Calculated properties

CuNi in P-6m2, on the lattice of PdNi by DFT (LDA) (remark: doubtful) => DOS within ~0.2 eV of EF 1.034 states/eV per atom, spin polarisation in the vicinity of the Fermi level -24.42 %
tetragonal Ba2HfTaO6 in P4/mmm by LAK (remark: doubtful: it includes the strain energy of another functional's geometry) => ΔHf -3.5 eV per atom
monoclinic CsLuC2O6 in C2/c, under 20 GPa by DFT-PBEsol (remark: doubtful) => mh* (harmonic average over directions) 3.251 m₀
monoclinic In3GaP4 in Cm, -1% uniaxial strain parallel to [001] by GLLB-SC => theoretical band gap Eg 1.4 eV; vs observed: In0.75Ga0.25P (P63mc): band gap = 1.6 eV (nanostructure, 10 K, photoluminescence assigned to band-to-band emission)
trigonal Pb2Bi2Se5 in P-3m1 by rev-vdW-DF2 => theoretical minimum direct band gap 0.346 eV
InGaN2 in P3m1, +1.5% biaxial strain in the (0001) plane, other dimensions held by PET-OMAD-S (machine-learned potential) (remark: without LO-TO splitting) => maximum zone-center phonon frequency (no LO-TO splitting) 614 1/cm
SrMgHfTiO6 in F-43m, at 8 GPa by HSEsol => theoretical minimum direct band gap 3.148 eV
hexagonal ScAl2N3 in P63mc, applied [1-100]–[11-20] shear of +1.12% by MACE-MPA-0 (machine-learned potential) => energy relative to the unstrained structure 0.431 meV atom⁻¹, shear stress τ 1.033 GPa
Ag12Sn3Sb in Pmm2 by DFT-PBEsol => average volume per atom 18 A^3/atom
ScInN2 in P4/mmm, +3.6% uniaxial strain along [110], other dimensions held by DFT (LDA) => theoretical band gap Eg 0.3 eV
orthorhombic CoNiB2 in Pmn21 by DFT-PBE => DOS within ~0.2 eV of EF 0.466 states/eV per atom
orthorhombic SiCO4 in Cmmm by PBE+D3(BJ) => lattice parameter a 6.061 Å, cell parameter along the b axis 6.364 Å, unit-cell parameter c 2.405 Å, theoretical density 3.726 g cm⁻³, average nearest-neighbor distance 1.621 Å, min. Si–1NN distance 1.668 Å
cubic LiCd in Pm-3m by DFT-PBEsol => average volume per atom 17 A^3/atom
alpha-GeSe in Pnma, -1.5% uniaxial strain along [001] by rev-vdW-DF2 => average volume per atom 23 A^3/atom; vs observed: unstrained GeSe (Pnma): volume = 22.91 Å³/atom (diffraction)
monoclinic InGa6AlN8 in Pm, +1% equibiaxial strain in (010) by DFT-PBEsol => maximum first-shell bond length around indium 2.146 Å, relative change in the (010) interplanar spacing -0.636 %
hexagonal K2CdZnBi2 in P-6m2 by PET-MAD-S 1.6 (machine-learned potential) => VRH shear modulus G 15.71 GPa, Hill-averaged Young's modulus 38.04 GPa, C11 67.93 GPa, C12 19.39 GPa, C13 9.93 GPa, C33 20.12 GPa
Eu4Au9Hg13 in P-6m2 by PBE+U => total magnetic moment per atom 1.1 μB per atom
trigonal Ga5AlP6 in P3m1 by HSE06@PBE => theoretical minimum direct band gap 2.565 eV
tetragonal Cs2BrI in P4/mmm by DFT (LDA) => electron effective mass 0.29 m₀
monoclinic PtPdTe4 in P21/c by AM05 (remark: doubtful: it includes the strain energy of another functional's geometry) => ΔHf -0.3 eV per atom
rhombohedral MgZnO2 in R-3m, -2% uniaxial strain parallel to [1-100] by DFT-PBEsol (remark: without LO-TO splitting) => maximum zone-center phonon frequency (no LO-TO splitting) 542 1/cm
monoclinic Cu7Zn in P2/m, -0.8% equibiaxial strain in (001) by SevenNet-0 (machine-learned potential) => energy relative to the unstrained structure 0.965 meV atom⁻¹, direction-averaged in-plane stress σip (positive for tension) -1.647 GPa
hexagonal CaAuAs in P63/mmc by DFT (LDA) (remark: doubtful: it includes the strain energy of another functional's geometry) => ΔHf -0.9 eV per atom
tetragonal InAgO in P4/mmm by DFT (LDA) => C13 86.78 GPa, C33 189.3 GPa, C44 4.16 GPa, Voigt-Reuss-Hill Poisson ratio ν_VRH 0.462, speed of sound (longitudinal, polycrystalline) 3.663 km/s, polycrystalline transverse sound velocity 0.973 km/s
trigonal In3GaS4 in P3m1 by PBE+D3(BJ) => average volume per atom 25 A^3/atom
tetragonal Ba2SrVO5 in I4/mcm by PBE+U => maximum site-projected spin moment 0.950 μ_B
ZrSnTe4 in Cmmm by PET-OMat-S (machine-learned potential) => ΔHf -0.3 eV per atom
4H-Ag, initially P63/mmc by DFT-PBEsol => average volume per atom 17 A^3/atom; vs observed: volume = 18.04 Å³/atom (diffraction)
monoclinic Sr2RuNbO6 in C2/m, -1% uniaxial strain parallel to [010] by DFT-PBEsol => lattice parameter a 9.706 Å, cell parameter along the b axis 5.523 Å, unit-cell parameter c 5.646 Å, theoretical density 6.274 g cm⁻³, average nearest-neighbor distance 2.098 Å, min. Nb–1NN distance 1.972 Å
baddeleyite-type TiO2 in P21/c, -1.5% biaxial strain in the (010) plane, other dimensions held by DFT-PBEsol (remark: doubtful) => mh* (harmonic average over directions) 1.321 m₀; vs observed: unstrained TiO2 (anatase, I41/amd): hole mass = 0.8 m_e
rhombohedral In6AlP3Sb4 in R3m, under 0.5 GPa by DFT-PBEsol => average volume per atom 29 A^3/atom
Cd2SeTe in R3m, +3% biaxial strain in the (0001) plane by DFT-PBEsol => theoretical minimum direct band gap 0.172 eV